Simulation summary

## InBP2, (11-20)-oriented slab, around 7 Å in thickness, indices relative to the ordered structure's axes, outermost P exchanged for N
GGA-PBEsol results
computed band gap: 0.47 eV

## In2Ga4AlSb7 in R3m, #160
optB88-vdW results
computed gap between filled and empty levels: 0.000 eV

## potassium tantalum oxide in P4/mmm, #123, N incorporated on the O sublattice (NO) (site 1 of 2), 1-in-18 doping, with -1% equibiaxial strain parallel to (001)
GGA-PBE results
net spin moment of the cell: 1 μB
largest spin moment on one atom: 0.448 μB

## AgSe in F-43m, #216
GGA-PBEsol results
density of states within about 0.2 eV of the Fermi level: 0.928 states/eV per atom
mean Fermi velocity: 4.862 10⁵ m/s

## Ta3MoO6 in R3
WC results
remark: doubtful: it includes the strain energy of another functional's geometry
formation energy: -2.09 eV/atom

## HfPtSi2 in Pmn21, (100) surface, 4.1 Å film
AM05 results
work function: 4.39 eV

## ordered AlSe0.5S0.5, neutral Al vacancy (VAl) (next to 1 Al and 3 Se) in a sheet, 36-atom supercell
GGA-PBE results
remark: doubtful
work function: 5.63 eV

## MoSeTe in P-3m1, #164, atomically thin sheet, 1-layer-thick film
HSE06@PBE results
computed band gap: 1.84 eV

## ordered Sc0.5Al0.5N in R-3m, #166
GGA-PBEsol results
computed smallest direct gap: 1.465 eV

## cobalt tetraboride (010) surface in Pnnm, #58, t_film = 5.3 Å
GGA-PBE results
remark: doubtful: it includes the strain energy of another functional's geometry
surface energy: 3.23 J/m2

## β-Sn3N4 in P63/m, (0001) surface, 3.5 Å film
PBEsol+D3 results
ionization energy: 6.02 eV
expt.: Sn3N4 (Fd-3m): ionisation energy 5.9 eV (film)

## potassium yttrium tetrafluoride (11-20) surface in R-3m, #166, t_film = 4.0 Å
LDA results
computed band gap: 6.76 eV

## ScNbS4 in P2/m, #10, atomically thin sheet, 1-layer-thick film
optB88-vdW results
cleavage energy: 0.47 J/m2

## indium, (001)-oriented slab, roughly 11 Å in thickness, outermost In sites occupied by Cu
GGA-PBEsol results
work function: 4.09 eV

## ordered MnP0.5As0.5 (010) surface in Pmc2_1, #26, t_film = 5.9 Å
GGA-PBEsol results
work function: 3.82 eV

## RbScO2 (11-20) surface in R-3m, #166, t_film = 4.8 Å
LDA results
mean distance to the nearest neighbour: 2.217 Å
distance between the film's outermost nuclei: 3.962 Å
shortest distance between two atoms: 1.966 Å

## W2MoS3Se3 in Cm, #8
PET-OMat-S+D3(BJ) (machine-learned potential) results
remark: without LO-TO splitting
highest zone-center phonon frequency: 408 cm-1

## Sb4S3Te3, sheet
SCAN results
ionization energy: 5.43 eV

## Pb2SnS2Te in I4mm
PET-OMat-S (machine-learned potential) results
volume: 30.7 Å³/atom

## TiNiSi2 (100) surface in Pmn2_1, #31, t_film = 3.8 Å
GGA-PBEsol results
density of states within about 0.2 eV of the Fermi level: 0.612 states/eV per atom

## HfZrSn2S8 in P3m1, neutral H interstitial, 36-atom cell
GGA-PBE results
remark: doubtful
net spin moment of the cell: 0.000 μB
largest spin moment on one atom: 0.000 μB

## phoenicochroite (CrPb2O5), neutral Cr antisite on the Pb site (CrPb) (5-fold site), 32-atom supercell
GGA-PBEsol results
remark: doubtful: it relaxed to a cell whose proportions differ from the given one's by over 8%
net spin moment of the cell: 4 μB
largest spin moment on one atom: 2.310 μB

## Al3As2Sb in I-4m2, #119, neutral Al vacancy (VAl) (next to 4 As), 54-atom supercell
HSE06 results
remark: doubtful
computed widest gap near the Fermi level: 0.979 eV
net spin moment of the cell: 3 μB
largest spin moment on one atom: 0.269 μB

## MnTiAsSb in P3m1, #156
GGA-PBE results
volume: 18.9 Å³/atom